When trigonal GeBi₄Te₇ (P-3m1, No. 164) is calculated with rVV10 (remark: without LO-TO splitting), the highest optical phonon frequency at Γ is 138 cm-1.
When ScGaP2 (P3m1) is calculated with PBEsol (remark: without LO-TO splitting), the highest optical phonon frequency at Γ is 383 cm-1.
When willemite-II Si₃N₄ is calculated with PBEsol (remark: without LO-TO splitting), the highest optical phonon frequency at Γ is 922 cm-1. Measurements on Si3N4 (beta, P63/m) find a highest zone-centre phonon of 1045 cm⁻¹ (ceramic, 300 K, micro-Raman).
When rock-salt YSe (Fm-3m, No. 225) ((001) in-plane biaxial strain of -1.2%) is calculated with MACE-MPA-0 (machine-learned potential) (remark: without LO-TO splitting), the highest optical phonon frequency at Γ is 184 cm-1.
We ran PET-OMat-S (machine-learned potential) on orthorhombic NiPdSi₂ (Pmn2₁, No. 31) (remark: without LO-TO splitting) and found that its highest optical phonon frequency at Γ is 415 cm-1.
When orthorhombic In₄P₃As (Amm2, No. 38) is calculated with PBEsol (remark: without LO-TO splitting), the highest optical phonon frequency at Γ is 316 cm-1.
We ran SevenNet-l3i5 (machine-learned potential) on CoZn5O6 (P3m1) (remark: without LO-TO splitting) and found that its highest optical phonon frequency at Γ is 516 cm-1.
When orthorhombic MoNb (Cmmm, No. 65) (biaxially strained by +3% in the (100) plane, cell otherwise fixed) is calculated with PBEsol (remark: without LO-TO splitting), the highest optical phonon frequency at Γ is 215 cm-1.